DFT results

[r²SCAN] (010)-oriented ordered Hf0.5Zr1.5S3 surface (C2/m), 16.0 Å film: theoretical bandgap = 0.0 eV
[WC] Rb (rubidium) (I4/mmm), (001)-oriented surface, 16.0 Å film: theoretical bandgap = 0.0 eV [measured: bulk Rb (Im-3m): band gap = 0 eV (a metal, no gap)]
[HSE12s] Rb2CdFCl3 (Immm): theoretical bandgap = 5.1 eV
[HSE] Pd2SnSe3 (P-3m1): theoretical bandgap = 0.0 eV
[HSE] RbAgO2 (Pmmm) (remark: doubtful: the step to a band edge, which was taken from another method's bands, may not hold here): theoretical bandgap = 2.2 eV
[HISS] (101)-oriented Nb5IrRh4 surface (P4/mmm), 8.4 Å film: theoretical bandgap = 0.0 eV
[r2SCAN+SOC] (100)-oriented Zr2WGe2 surface (P4/mbm), 13.6 Å film: theoretical bandgap = 0.0 eV
[HSE] (100)-oriented ordered Cd0.2Zn0.8S0.6Se0.4 surface (I-4m2), 5.9 Å film: theoretical bandgap = 2.6 eV
[HSE] (010)-oriented Ta2Ti3C5 surface (Immm), 8.7 Å film: theoretical bandgap = 0.0 eV
[HSE03] Ni4AgAl5 (P4/mmm), (110) surface, 4.1 Å film: theoretical bandgap = 0.0 eV
[WC] Ga5PAs3Sb (R3m): theoretical bandgap = 0.0 eV
[r2SCAN+SOC] A15 trivanadium silicide (Pm-3n): theoretical bandgap = 0.0 eV [measured: band gap = 0 eV (a metal, no gap)]